Simulation summary

monoclinic YTa$_3$O$_9$ in P2$_1$/m; r²SCAN; mean atomic volume: 12.4 A^3/atom
β-Li$_3$PO$_4$; r²SCAN; mean atomic volume: 9.6 A^3/atom [experiment: volume 9.72 Å³/atom (diffraction)]
ScAu2Al in Fm-3m; r²SCAN (remark: with spin-orbit coupling); energy above the convex hull of competing phases: 41 meV atom⁻¹
orthorhombic CeOs$_2$B$_2$ in Fddd, (010) facet; r2SCAN+rVV10; vacuum work function: 4.06 eV
L21 ScAu$_2$In, (211) facet; r²SCAN; surface formation energy: 1.12 J/m^2
Zn3Al in I4/mmm; r2SCAN+rVV10; mean atomic volume: 14.7 A^3/atom
cubic Ga$_{27}$As$_{26}$N in F$\bar{4}$3m; r²SCAN; bulk modulus K: 74 GPa
cubic Au$_2$HfAl in Fm$\bar{3}$m, (211) facet; r2SCAN+rVV10; vacuum work function: 4.23 eV
monoclinic Ga$_2$O$_3$, Ga vacancy defect; the study of a defect (r2SCAN, against HSE06's band edges); defect formation energy E$_f$ (E$_F$ at midgap, most favorable chemical potentials): 5.12 eV
tetragonal ScAu$_4$ in I4/m, (301) facet; r²SCAN; surface formation energy: 1.29 J/m^2
Mg26CrO27 in I4/mmm; r²SCAN (remark: the magnetic order is undecided); maximum local magnetic moment: 3.13 Bohr magnetons; magnetization: 0.09 T
M'-YTaO$_4$ in P2/c; r²SCAN; crystallographic density D$_x$: 7.52 g/cm3; energy above the convex hull of competing phases: -65 meV atom⁻¹; E$_{coh}$: 7.44 eV/atom [experiment: YTaO4 (M' monoclinic, P2/c): density 7.55 g/cm³ (lightly doped phosphor)]
tetragonal Sc$_2$Au$_3$ in I4/mmm; r²SCAN; magnetic moment: 0.00 μ_B/atom
tetragonal CaIr$_2$Si$_2$ in I4/mmm, (001) facet, same orientation, cut at a different position; r2SCAN+rVV10; vacuum work function: 2.23 eV
orthorhombic Ca$_2$MgIr$_2$ in Immm, (001) facet; r²SCAN; surface formation energy: 0.93 J/m^2
Ga15AlN16 in P3m1; r2SCANh; magnetic moment: 0.00 μ_B/atom
Y2MgIr2 in Immm, (101) surface; r²SCAN; surface formation energy: 1.45 J/m^2
trigonal LuGaCl in P$\bar{3}$m1; r2SCAN+rVV10; mean atomic volume: 22.7 A^3/atom
rhombohedral Ba$_2$CuO$_2$Cl in R$\bar{3}$m, (10$\bar{1}$7) facet; r2SCAN+rVV10; surface formation energy: 0.58 J/m^2
HfCu2Zn in Fm-3m, (110) surface; r2SCAN+rVV10; surface formation energy: 2.15 J/m^2
cubic Ga$_{27}$SiAs$_{26}$ in F$\bar{4}$3m; r²SCAN; calculated VBM–CBM gap: 0.00 eV
trigonal Ga$_{16}$AsN$_{15}$ in P3m1; r2SCANh; calculated VBM–CBM gap: 1.64 eV
tetragonal LiSn$_3$ in I4/mmm, (103) facet; r2SCAN+rVV10; vacuum work function: 4.07 eV
cubic YCu$_{31}$ in Pm$\bar{3}$m, without spin polarization; r²SCAN; calculated VBM–CBM gap: 0.00 eV
rhombohedral Na$_7$Lu$_8$AgS$_{16}$ in R$\bar{3}$m; HSE; mean atomic volume: 21.7 A^3/atom
orthorhombic ScOs$_3$B$_4$ in Cmcm, face: (0 0 1); r2SCAN+rVV10, with faces that PET-OMat relaxed and DFT didn't; formation energy of a 5 nm nanoparticle (slabs relaxed with an MLIP only): -0.292 eV/atom
Zn16PoS15 in I-43m; r²SCAN; magnetic moment: 0.00 μ_B/atom
LiSc2Ru in Fm-3m, (111) surface, another cut; r²SCAN; surface formation energy: 1.27 J/m^2
Zn16OS15 in I-43m; r²SCAN; mean atomic volume: 19.0 A^3/atom
rhombohedral Sr$_2$CuO$_2$Cl in R$\bar{3}$m, (10$\bar{1}$4) facet; r2SCAN+rVV10; surface formation energy: 0.67 J/m^2
hexagonal ReB$_2$, (10$\bar{1}$1) facet; r2SCAN+rVV10; surface formation energy: 4.28 J/m^2
orthorhombic BaRhIn$_2$ in Cmcm, (010) facet; r2SCAN+rVV10; surface formation energy: 0.83 J/m^2